A neutral vacant Si site (Va_Si) (site 5 of 9) in rhombohedral Ge5Si9 (No. 160) (42-atom supercell) was studied in DFT-PBEsol, where its theoretical ε(lowest unoccupied) − ε(highest occupied) equals 0.000 eV.

orthorhombic HfSiTe4 (No. 36) was studied in mBJ, where its mh* (harmonic average over directions) equals 0.591 mₑ.

tetragonal Sr2MgWO6 was studied in DFT-PBEsol, where its unit-cell edge length a equals 5.556 angstrom, its lattice parameter c equals 7.970 angstrom, its D_calc equals 6.472 g cm⁻³, its average nearest-neighbor distance ⟨dNN⟩ equals 2.070 angstrom and its minimum interatomic distance equals 1.923 angstrom. Experiment gives Sr2MgWO6 (I4/m) a = 5.588, c = 7.949 Å (295 K, X-ray diffraction).

Within B3LYP, LiMgN (Pnma) is found to have a theoretical largest energy gap near the Fermi level of 4.184 eV and a theoretical ε(lowest unoccupied) − ε(highest occupied) of 4.184 eV. In experiments on LiMgN (alloy, Fm-3m), the band gap is 3.2 eV (photoacoustic spectroscopy).

Within PET-OMat-S+D3(BJ) (machine-learned potential), Ge replacing Sb (Ge_Sb) in rhombohedral BiSbSe3 (No. 160) (site fraction 1/7) is found to have a substitution energy E_sub of 0.15 eV.

Within SevenNet-l3i5 (machine-learned potential), O replacing N (O_N) in hexagonal tantalum niobium nitride (TaNbN2) (No. 187) (site fraction 1/24) is found to have a substitution energy E_sub of -0.75 eV.

A neutral vacant Ga site (Va_Ga) (site 6 of 6) in a sheet of Ga3Te2Se (36-atom supercell) was studied in DFT-PBEsol, where its vertical height h between the lowest and highest atoms equals 5.390 angstrom, its mean outward relaxation of the nearest neighbours around the defect equals -0.184 angstrom and its maximum host-atom displacement equals 0.597 angstrom.

Within DFT-PBE, As replacing Ge (As_Ge) in A15 Nb3Ge (No. 223) (site fraction 1/8) is found to have a unit-cell edge length a of 5.156 angstrom, a doped-site bond distance d_avg, averaged over the 12 nearest neighbours of 2.877 angstrom and an atomic volume change ΔΩ/Ω0 of -0.133 %.